Task: estimate the r2SCAN+rVV10 result for tetragonal ZnAs2 in I4_122.
Answer: computed smallest direct gap 1.158 eV
As measured, ZnAs2 (P21/c) has a band gap of 0.92 eV.

Q: What does r2SCAN+SOC give for monoclinic LuY3B4 in Cm (-1.6% biaxial strain in the (001) plane)?
A: The computed band gap is 0.00 eV.

Task: estimate the DFT (r2SCAN) result for MoSi2-type Au2Al in I4/mmm (+2% biaxial strain in the (110) plane).
Answer: min. optical phonon freq. at Γ (imag. as negative) 64.93 cm⁻¹

Task: estimate the r2SCAN+D3(BJ) result for trigonal SnSi5C6 in P3m1 (remark: without LO-TO splitting).
Answer: highest phonon wavenumber at q = 0 (without LO–TO splitting) 955 cm⁻¹

Q: What does MACE-MPA-0 (machine-learned potential) give for Rb2TlInO4 in P2/m (+1% biaxial strain in the (010) plane)?
A: The atomic volume is 17.1 A^3/atom.

Task: estimate the hybrid DFT (HSE06) result for trigonal Cd3MgSeTe3 in P3m1 (-1.5% uniaxial strain along [11-20]) (remark: without LO-TO splitting).
Answer: highest phonon wavenumber at q = 0 (without LO–TO splitting) 266 cm⁻¹

Task: estimate the DFT (PBEsol) result for tetragonal Cu2LiSbS4 in I-4.
Answer: min. optical phonon freq. at Γ (imag. as negative) 73.76 cm⁻¹

Task: estimate the optB88-vdW result for tetragonal Pt2Ti3Si in P4/mmm.
Answer: formation energy from the elements -0.78 eV/atom

Task: estimate the PET-OMat-S (machine-learned potential) result for hexagonal InTaTiC in P6_3mc.
Answer: modulus of rigidity (Hill average) 93.94 GPa, Young's modulus (Voigt–Reuss–Hill average) 230.6 GPa, C11 264.5 GPa, C12 73.73 GPa, C13 84.08 GPa and C33 256.0 GPa

Q: What does PET-OMat-S (machine-learned potential) give for tetragonal In4YP5 in I-4m2 (remark: without LO-TO splitting)?
A: The highest phonon wavenumber at q = 0 (without LO–TO splitting) is 331 cm⁻¹.

Task: estimate the DFT (r2SCAN) result for monoclinic CuLaO2 in C2/m.
Answer: atomic volume 18.1 A^3/atom
In experiments on CuLaO2 (R-3m), the volume is 18.10 Å³/atom (diffraction).

Q: What does vdW-DF-C09 give for monoclinic SrGe2Br6 in C2/m (remark: without LO-TO splitting)?
A: The highest phonon wavenumber at q = 0 (without LO–TO splitting) is 193 cm⁻¹.

Task: estimate the DFT (r2SCAN) result for LaRhNi in Imma.
Answer: EPC constant λ 0.362 and electron mean free path (EMFP) at 300 K 4.290 nm

Task: estimate the AM05 result for Pb4ZnCuO6 in C2/m (remark: doubtful: the run may have ended in a false, metastable or unconverged electronic or spin state).
Answer: electronic DOS in a window of about ±0.4 eV centered on the Fermi energy 0.242 states/eV per atom and largest on-site spin moment 0.000 Bohr magnetons

Q: What does DFT (PBEsol) give for monoclinic Sn2LiI5 in C2 (+1% uniaxial strain along [100])?
A: The energy relative to the unstrained structure is 0.201 meV atom⁻¹ and the uniaxial stress (tension positive) is 0.169 GPa.

Q: What does hybrid DFT (HSE06) give for zincblende InSb (at 1 GPa)?
A: The computed band gap is 0.44 eV.
Experimentally, InSb (ZnS type, F-43m) at ambient pressure has a band gap of 0.17 eV (298 K).